Within r2SCAN+rVV10, CoTaO4 (#109) (spin-restricted) is found to have a computed min. direct gap of 1.43 eV.
GeSi15F64 (P-43m) (anion: F) was studied in rev-vdW-DF2, where its ΔE$_{hydrolysis}$ (to HF) equals -0.02 eV per H₂O.
CaZn2F6 (P-31m) was studied in HSE06, where its computed min. direct gap equals 7.54 eV.
Within r2SCAN, MnN (F$\bar{4}$3m, No. 216) is found to have a K$_{0}$ of 157 GPa. Experimentally, MnN (I4/mmm) has a bulk modulus of 173 GPa (powder, X-ray diffraction in a diamond anvil cell).
a CsI$_{4}$(011) slab (P2$_{1}$/c, No. 14) was studied in r2SCAN+rVV10, where its surface formation energy equals 0.17 J/m^2.
Within HSE06, C6H8N4 (P21/c) is found to have a computed min. direct gap of 4.30 eV.
Within r2SCAN, Mg3HgO4 (Pm-3m) (remark: the crystal is unstable) is found to have an O$_{2}$ release energy of -2.76 eV per molecule.
The (131) surface of MnCoB3 (Cmcm) was studied in PET-MAD, where its adsorption energy of intact H$_{2}$ from a machine-learned potential, with geometries optimized by the same potential equals -0.28 eV.
Co$_{3}$ZnGa$_{4}$ (Pmmm, No. 47) was studied in r2SCAN, where its ΔE$_{f}$ equals -0.07 eV per atom.
pyrite-type ZnSe$_{2}$ was studied in HSE06, where its computed energy band gap equals 1.67 eV.
Within r2SCAN+D4, rhombohedral Bi$_{2}$Se$_{3}$ (R$\bar{3}$m, No. 166) is found to have an interlayer sliding barrier of 2.08 meV/Å^2 and a sliding barrier ΔE$_{slide}$ (larger value if there are two inequivalent gaps) of 2.08 meV/Å^2.
Within r2SCAN, Y4Sb3Se (Cmmm) is found to have a ρ of 5.83 g cm⁻³, a signed distance to the hull of all other phases (positive above) of 4 meV atom⁻¹, a cohesive energy E$_{c}$ of 4.90 eV per atom and a DOS at E$_{F}$ of 0.24 per eV per atom.
Within r2SCAN, Y$_{15}$Bi$_{16}$NiO$_{48}$ (P1, No. 1) is found to have a volume per atom of 16.0 Å^3/atom.
Within r2SCAN, BiMg$_{2}$O$_{4}$ (Pmna, No. 53) is found to have a magnetic moment per atom of 0.00 Bohr magnetons per atom.
BaTbAgTe3 (Cmcm) was studied in r2SCANh (remark: 4f moments left out), where its magnetic moment per atom equals 0.00 Bohr magnetons per atom.
Ba$_{8}$Bi$_{15}$TaO$_{48}$ (P312, No. 149) was studied in r2SCAN, where its ρ equals 6.87 g cm⁻³, its signed distance to the hull of all other phases (positive above) equals 6 meV atom⁻¹ and its cohesive energy E$_{c}$ equals 4.28 eV per atom.